Calculated properties

At the DFT (PBEsol) level, Ta2PdAu3 [#99] (remark: without LO-TO splitting) shows a top zone-centre optical mode of 173 cm^-1.

According to DFT (r2SCAN), chalcostibite CuSbS2 [Pnma] (-2.4% uniaxial strain along [010]) (remark: without LO-TO splitting) has a top zone-centre optical mode of 348 cm^-1. In the lab, CuSbS2 (orthorhombic chalcostibite, Pnma) shows a highest zone-centre phonon of 332 cm⁻¹ (film, Raman spectroscopy).